DFT results

| crystal | symmetry | experiment | functional | volume [Å³ per atom] |
|---|---|---|---|---|
| tetragonal HfCo2Si2 | I4/mmm, no. 139 | - | r²SCAN | 13.1 |
| Na4CuTeO6 | P2/c | - | r²SCAN | 11.7 |
| orthorhombic ScSe2S | Cmcm, no. 63 | - | optB86b-vdW | 20.1 |
| CdGaSbTe | R3m | - | r2SCANh | 31.6 |
| tetragonal LiSc3O4 | I4/mmm, no. 139 | - | r2SCAN+rVV10 | 10.3 |
| Ag3MnF7 | P4/mbm | - | r2SCAN+rVV10 | 12.8 |
| rhombohedral Y3SbO6 | R3, no. 146 | - | HSEsol | 14.9 |
| cubic TiCu3 | Fm-3m, no. 225 | - | r2SCAN+rVV10 | 12.5 |
| orthorhombic BaBiO(BO3) | Pnma, no. 62 | - | r²SCAN | 15.4 |
| AgHg3Cd8Se12 | P1 | - | r2SCAN+rVV10 | 28.3 |
| BaSr3 | Pm-3m | - | PBEsol | 54.1 |
| monoclinic CdGeI4 | C2/m, no. 12 | - | r2SCAN+rVV10 | 35.7 |
| orthorhombic DyRhGe | Pnma, no. 62 | - | r²SCAN | 18.6 |
| trigonal Hf6N | P-31m, no. 162 | - | r2SCAN+rVV10 | 19.4 |
| quadruple perovskite CeCu3Mn4O12 | - | - | r²SCAN | 9.7 |
| trigonal Y3As2Te | P-3m1, no. 164 | - | r2SCAN+rVV10 | 25.9 |
| 2H-cadmium iodide | P-3m1, no. 164 | CdI2 (P3m1): volume = 35.47 Å³/atom (diffraction) | r2SCAN+rVV10 | 36.1 |
| monoclinic boron monoselenide | C2/m, no. 12 | - | HSE06+D3 | 15.8 |
| cubic Cu7Au | Fm-3m, no. 225 | - | r2SCAN+rVV10 | 12.2 |
| rhombohedral Ti2CN | R-3m, no. 166 | - | PBEsol | 9.6 |
| BaTi5O11 | P21/c | volume = 11.77 Å³/atom (diffraction) | r²SCAN | 11.9 |
| tetragonal Zr4SiAs | P4/mcc, no. 124 | - | r²SCAN | 19.6 |
| tetragonal Hg2GeSiP4 | I-4, no. 82 | - | HSE06 | 21.7 |
| orthorhombic CuCdAlS3 | C2221, no. 20 | - | r2SCAN+rVV10 | 20.3 |
| YSc2N3 | P-3m1 | - | r2SCANh | 12.4 |
| ZnZr8N4 | I4/m | - | r²SCAN | 16.2 |
| triclinic Ti53InC27N27 | P1, no. 1 | - | r²SCAN | 9.9 |
| cubic MgTi3 | Pm-3m, no. 221 | - | r²SCAN | 18.2 |
| YMg8Cu4 | I4/mmm | - | r²SCAN | 18.4 |
| NdAu2Sn | P63/mmc | - | r²SCAN | 23.2 |
| tetragonal FeGa2Al6 | P4/nbm, no. 125 | - | r²SCAN | 16.5 |
| tetragonal Ti7PtAl24 | P4/mmm, no. 123 | - | r²SCAN | 15.6 |